Computed values

Ba2BiTaO6 in R-3, Ir substituting for Bi, 1 in 4 / r²SCAN / substitution energy: 2.1 eV
Ni2AlP in P21/c, (010) surface, 13.6 Å film / r²SCAN / surface energy: 1.5 J/m²
Mn2WSi in Fm-3m, (110) slab, 6.1 Å thin film / WC / net magnetic moment: 0.4 μB per atom
NbMoWSSe5 in Cm / rev-vdW-DF2 / volume: 20 Å³ per atom
Ag2Au3Ba3 in Cmcm, (110) slab, 8.8 Å thin film / LDA (remark: doubtful: it includes the strain energy of another functional's geometry) / surface energy: 0.9 J/m²
zinc-blende InP in F-43m, Ni substituting for In, 1 in 16 / HSE06 / calculated gap between filled and empty levels: 0.482 eV / net spin moment of the cell: 3 μB / largest spin moment on one atom: 1.473 μB
TaWN2 in Cmc21, (110) surface, 12.2 Å film / HISS / density of states within about 0.2 eV of the Fermi level: 0.255 states/eV per atom
V2Al2O7 in C2/c / HSE06 / net magnetic moment: 0.2 μB per atom
Ta2NbMo5 in I4/mmm / PBEsol / lowest optical phonon at the zone centre (negative if imaginary): 127.1 cm⁻¹
Sn2Pd6Sc in P-62m, (10-10) slab, 6.5 Å thin film / PBEsol / work function: 4.7 eV
alpha-nickel molybdate / r2SCANh / calculated widest gap near the Fermi level: 3.809 eV / calculated gap between filled and empty levels: 3.809 eV / largest spin moment on one atom: 1.716 μB [lab value: optical gap = 2.81 eV (powder, UV-Vis diffuse reflectance), ordered moment = 1.45 μB (for Ni, 1.5 K, neutron powder diffraction)]
AuPt5 in P4/mmm, (110) slab, 7.9 Å thin film / HISS / calculated band gap: 0.0 eV
Ag5Mg5SrBa in Pmmm / SevenNet-0 (machine-learned potential) / bulk modulus: 44 GPa
TaSn4S6Se4 in P3m1, P substituting for S (site 6 of 6), 1 in 18 / r²SCAN (remark: doubtful: it includes the strain energy of another functional's geometry) / substitution energy: 2.2 eV
VK2Cl3F in Immm, Br_Cl defect (next to 1 V), 1/15 substitution / HSE06 (remark: not the ground state) / lattice constant a: 4.162 Å / lattice constant b: 5.010 Å / lattice constant c: 16.19 Å / mean distance from the doped site to its nearest neighbour: 2.683 Å / change in volume per atom: 0.804 %
In12ScSr3 in P4/mmm, neutral Sr_i defect, 32 atoms per supercell / r²SCAN / density of states within about 0.4 eV of the Fermi level: 0.480 states/eV per atom